Crystal	Symmetry	Case	Method	Result	lab value
GaAlN2	P3m1	-	HSE03	theoretical smallest direct gap 4.000 eV	-
BaSrHf2O6	Fm-3m	-	GGA-PBEsol	theoretical smallest direct gap 3.512 eV	-
monoclinic BiCu₃InNi₃	Pm, no. 6	-0.5% biaxial strain in the (001) plane	LDA	volume 13.3 Å³/atom	-
K2NiF4-type Ba₂O₄Zr	-	-3% uniaxial strain along [110]	GGA-PBE	lattice constant a 4.182 Å; lattice constant c 13.68 Å; density 5.972 g/cm³; mean distance to the nearest neighbour 2.273 Å; shortest distance from Zr to its first shell of neighbours 2.091 Å; longest distance from Zr to its first shell of neighbours 2.141 Å	unstrained Ba2O4Zr (I4/mmm): a = 4.205, c = 13.587 Å (diffraction)